DFT results

According to r2SCAN, Re3W23GeAs [#99] has a volume of 15.7 Å³/atom.

According to r2SCAN+U, La3BeAlO7 [P63] has a volume of 13.2 Å³/atom.

According to r2SCAN, Cu3Ba4Te3 [#164] has a volume of 35.5 Å³/atom.

At the r2SCAN+rVV10 level, CsAl7O2N6 [I-4m2] shows a volume of 11.6 Å³/atom.

At the optB86b-vdW level, LaLiSi [#129] shows a volume of 22.3 Å³/atom.

According to r2SCAN, TiPtSr2O6 [#14] has a volume of 12.1 Å³/atom.

According to r2SCAN+rVV10, SmRhO3 [P21/m] has a volume of 11.6 Å³/atom. As measured, SmRhO3 (Pnma) has a volume of 11.81 Å³/atom (294 K, diffraction).

At the r2SCAN level, Al4Y3LaO12 [#6] shows a volume of 10.4 Å³/atom.

At the r2SCAN+rVV10 level, Al2CaAs2 [#166] shows a volume of 23.1 Å³/atom.

According to r2SCAN, Ce3La6N10 [#160] has a volume of 17.5 Å³/atom.

According to OFR2, SnNiNa [#62] has a volume of 19.0 Å³/atom.

According to HSE06, SnWO4 [P213] has a volume of 18.2 Å³/atom. Measurements on SnWO4 (Pnna) find a volume of 13.65 Å³/atom (diffraction).

At the r2SCAN level, Hf5CO8 [#164] shows a volume of 11.1 Å³/atom.

At the r2SCAN level, HfSc2N3 [#139] shows a volume of 11.4 Å³/atom.

According to r2SCAN+D4, HfPo2 [#71] has a volume of 29.3 Å³/atom.

At the r2SCAN+rVV10 level, Sn2Pd10CsTe4 [#123] shows a volume of 23.7 Å³/atom.

At the r2SCAN+rVV10 level, titanium orthosilicate [#65] shows a volume of 9.0 Å³/atom.

According to r2SCAN, Al9Mg7Sr2BaCsN16 [#1] has a volume of 12.5 Å³/atom.

According to r2SCAN, W7Ti2CsSi18N36 [#187] has a volume of 13.4 Å³/atom.

According to r2SCAN+rVV10, Cs2AgVSe4 [Fddd] has a volume of 33.1 Å³/atom.

At the r2SCAN level, NaLi4Mg4Zn5BeAl5Te20 [I-4] shows a volume of 30.4 Å³/atom.

According to r2SCAN, Zn2Pd6B [#148] has a volume of 14.0 Å³/atom.

According to r2SCAN, Cu3HfTa6O19 [P63/m] has a volume of 11.9 Å³/atom.

At the r2SCAN+rVV10 level, Ta2Sc2KN5 [#166] shows a volume of 11.9 Å³/atom.

According to r2SCAN, AlAu2La2 [#71] has a volume of 25.2 Å³/atom.

According to r2SCAN, lithium bismuthate [#56] has a volume of 11.8 Å³/atom.

According to r2SCAN+D4, VO(AsO4)·2H2O [#7] has a volume of 11.4 Å³/atom.

At the r2SCAN+U level, MnSiAs2O6 [#14] shows a volume of 15.6 Å³/atom.

According to HSE06, Co3Mg17O20 [#87] has a volume of 9.3 Å³/atom.

At the r2SCAN+rVV10 level, Ba2O3 [#12] shows a volume of 18.2 Å³/atom.

At the r2SCAN level, ordered Mg0.5Cd0.5O [#166] shows a volume of 11.2 Å³/atom.

At the r2SCAN+rVV10 level, silicon carbide [#223] shows a volume of 12.5 Å³/atom. As measured, SiC (R3m) has a volume of 10.36 Å³/atom (diffraction).